DFT results

* Ni3In (space group Pm-3m), +3.6% shear strain between [110] and [001]: DFT (LDA) electronic DOS in a window of about ±0.2 eV centered on the Fermi energy 1.081 states/eV per atom, Fermi-surface average of v_F 2.276 10⁵ m/s, spin polarisation near the Fermi level -40.77 %, maximum site-projected spin moment 0.206 μ_B, strain-induced change in total energy 5.489 meV atom⁻¹, shear stress component 3.998 GPa
* tetragonal In4 Li1 Y5 (space group P4/mmm), at a pressure of 2 GPa: DFT-PBEsol electronic DOS in a window of about ±0.2 eV centered on the Fermi energy 0.664 states/eV per atom
* NbRh8 (space group I4/mmm): DFT (LDA) electronic DOS in a window of about ±0.2 eV centered on the Fermi energy 1.155 states/eV per atom
* monoclinic Al2 Nb1 Ta2 W3 (space group Pm): rSCAN electronic DOS in a window of about ±0.2 eV centered on the Fermi energy 0.876 states/eV per atom
* orthorhombic Fe1 Ga1 Si2 (space group Cmcm): DFT-r2SCAN electronic DOS in a window of about ±0.2 eV centered on the Fermi energy 0.366 states/eV per atom
* hexagonal B3 Re1 U1 (space group P63/mmc): DFT-HSE06 (remark: doubtful: the average over energy may be far from the value at the Fermi level itself, and can even change the other way) electronic DOS in a window of about ±0.2 eV centered on the Fermi energy 0.319 states/eV per atom
* tetragonal O4 U1 Y1 (space group P4/mmm), +1.6% (001) biaxial strain: DFT-r2SCAN (remark: doubtful) electronic DOS in a window of about ±0.2 eV centered on the Fermi energy 0.189 states/eV per atom, spin polarisation near the Fermi level 100 %
* orthorhombic Au2 Co2 In3 Sn1 (space group Pmm2): DFT-PBEsol electronic DOS in a window of about ±0.2 eV centered on the Fermi energy 0.749 states/eV per atom, spin polarisation near the Fermi level -36.74 %, maximum site-projected spin moment 0.921 μ_B
* tetragonal Ca2 Li1 O6 Ru1 (space group I4/m), +0.8% [110] uniaxial strain: DFT-PBEsol electronic DOS in a window of about ±0.2 eV centered on the Fermi energy 0.455 states/eV per atom, spin polarisation near the Fermi level 40.61 %, maximum site-projected spin moment 0.375 μ_B, strain-induced change in total energy 0.264 meV atom⁻¹, tension-positive uniaxial stress 0.917 GPa
* orthorhombic C2 N1 Zr3 (space group Immm), keeping the Ti3C2N lattice: DFT-r2SCAN electronic DOS in a window of about ±0.2 eV centered on the Fermi energy 0.175 states/eV per atom
* tetragonal Ge1 In2 S4 (space group I-4m2), at a pressure of 2 GPa: DFT-r2SCAN electronic DOS in a window of about ±0.2 eV centered on the Fermi energy 0.127 states/eV per atom
* MoB (space group I41/amd), +1% uniaxial strain along [001]: DFT (LDA) electronic DOS in a window of about ±0.2 eV centered on the Fermi energy 0.339 states/eV per atom
* tetragonal Al1 Ga2 Hf1 (space group P4/mmm): DFT-PBEsol electronic DOS in a window of about ±0.2 eV centered on the Fermi energy 0.427 states/eV per atom, Fermi-surface average of v_F 7.759 10⁵ m/s, G_Hill 43.13 GPa, isotropic Young's modulus in the Voigt–Reuss–Hill (VRH) scheme 114.3 GPa, c11 143.6 GPa, c12 91.51 GPa
* tetragonal Ge1 Pt1 Ti1 (space group P4/nmm), +1.5% (001) biaxial strain: LDA (VWN) electronic DOS in a window of about ±0.2 eV centered on the Fermi energy 0.380 states/eV per atom
* tetragonal Au3 Ta2 (space group I4/mmm), +1% [100] uniaxial strain: DFT-r2SCAN electronic DOS in a window of about ±0.2 eV centered on the Fermi energy 0.560 states/eV per atom, strain-induced change in total energy 1.229 meV atom⁻¹, tension-positive uniaxial stress 2.210 GPa
* CuAl2-type FeSn2, +1.5% [100]/[001] shear strain: DFT-r2SCAN electronic DOS in a window of about ±0.2 eV centered on the Fermi energy 0.429 states/eV per atom, spin polarisation near the Fermi level -4.60 %, maximum site-projected spin moment 2.131 μ_B; vs experiment: unstrained FeSn2 (I4/mcm): ordered moment = 1.7 μB (for Fe, at 5 K)
* tetragonal Nb1 P2 Si2 Zr1 (space group P4mm): DFT-PBEsol electronic DOS in a window of about ±0.2 eV centered on the Fermi energy 0.237 states/eV per atom, G_Hill 82.43 GPa, isotropic Young's modulus in the Voigt–Reuss–Hill (VRH) scheme 211.1 GPa, c11 294.9 GPa, c12 82.27 GPa, c13 86.60 GPa
* trigonal Hf2 Nb1 Se2 Te4 (space group P3m1): DFT (LDA) electronic DOS in a window of about ±0.2 eV centered on the Fermi energy 0.395 states/eV per atom
* cubic S1 Y1 (space group Fm-3m), keeping the LaS lattice: DFT (LDA) electronic DOS in a window of about ±0.2 eV centered on the Fermi energy 0.564 states/eV per atom, Fermi-surface average of v_F 7.293 10⁵ m/s
* trigonal ordered Ti1.5Hf1.5C2 (space group P3m1): HSE03 electronic DOS in a window of about ±0.2 eV centered on the Fermi energy 0.267 states/eV per atom
* trigonal Co1 Fe3 Mn1 Pd1 (space group P3m1), at a pressure of 20 GPa: DFT-r2SCAN electronic DOS in a window of about ±0.2 eV centered on the Fermi energy 0.544 states/eV per atom, spin polarisation near the Fermi level -58.69 %, maximum site-projected spin moment 3.444 μ_B
* tetragonal La1 Ni2 Sb2 (space group I4/mmm): DFT-PBEsol electronic DOS in a window of about ±0.2 eV centered on the Fermi energy 0.400 states/eV per atom
* orthorhombic O5 Sr2 Ti2 (space group Pmmm), keeping the Ba2Ti2O5 lattice: DFT-r2SCAN electronic DOS in a window of about ±0.2 eV centered on the Fermi energy 0.283 states/eV per atom, maximum site-projected spin moment 0.324 μ_B
* ScPd2Al3 (space group P6/mmm): r²SCAN-L electronic DOS in a window of about ±0.2 eV centered on the Fermi energy 0.435 states/eV per atom
* orthorhombic Ir1 Mg3 Ta4 (space group Pmmm), keeping the Ta4IrZn3 lattice: DFT-PBEsol electronic DOS in a window of about ±0.2 eV centered on the Fermi energy 0.534 states/eV per atom
* orthorhombic Al6 Co2 Nb1 (space group Fmmm): DFT-r2SCAN electronic DOS in a window of about ±0.2 eV centered on the Fermi energy 0.568 states/eV per atom
* cubic Nb1 Ni3 Te4 (space group P-43m): LDA+SOC electronic DOS in a window of about ±0.2 eV centered on the Fermi energy 1.079 states/eV per atom
* TiNi2Ga (space group P4/mmm), +1.6% biaxial strain in the (001) plane, other dimensions held: DFT-HSE06 electronic DOS in a window of about ±0.2 eV centered on the Fermi energy 0.517 states/eV per atom, Fermi-surface average of v_F 3.743 10⁵ m/s
* tetragonal Cu1 Ni1 O2 (space group I4122), +2% (100) biaxial strain: DFT-PBEsol electronic DOS in a window of about ±0.2 eV centered on the Fermi energy 0.676 states/eV per atom, strain-induced change in total energy 5.092 meV atom⁻¹, half-trace of the in-plane stress tensor (compression negative) 4.028 GPa
* tetragonal Fe6 In1 Sb1 (space group P4/mmm), +2.4% (001) biaxial strain: DFT (LDA) electronic DOS in a window of about ±0.2 eV centered on the Fermi energy 0.973 states/eV per atom, spin polarisation near the Fermi level -71.25 %, maximum site-projected spin moment 2.388 μ_B, magnetocrystalline anisotropy energy (positive for an easy axis) -0.079 meV atom⁻¹, K_MCA (> 0 for an easy axis) -0.993 MJ/m³, orbital magnetic moment μ_L of the most magnetic species 0.060 μ_B
* anti-ThCr2Si2-type Gd2BiO2: LDA (VWN) electronic DOS in a window of about ±0.2 eV centered on the Fermi energy 0.146 states/eV per atom, spin polarisation near the Fermi level -13.22 %, maximum site-projected spin moment 6.864 μ_B
* tetragonal Co1 Mn4 Ni4 Pt1 (space group P4/m), +3% (001) biaxial strain: v2-sregTM (remark: not the ground state) electronic DOS in a window of about ±0.2 eV centered on the Fermi energy 0.739 states/eV per atom, spin polarisation near the Fermi level 7.16 %, maximum site-projected spin moment 3.359 μ_B